BeCd4Zn3Te8 [Pm], -2% biaxial strain in the (100) plane | PBE0@PBE | calculated Eg (direct): 2.688 eV
ordered Sn0.5Si0.5C [P6_3mc], same cell size and shape as PbSiC2 | GW (G0W0@PBE) | calculated Eg (direct): 2.619 eV
PtSn2S6, sheet | DFT-LDA | calculated Eg (direct): 1.798 eV
Ga3P2Sb [I-4m2] | RPBE | calculated Eg (direct): 0.294 eV [lab value: Ga3P2Sb (alloy, F-43m): band gap 1.65 eV (film)]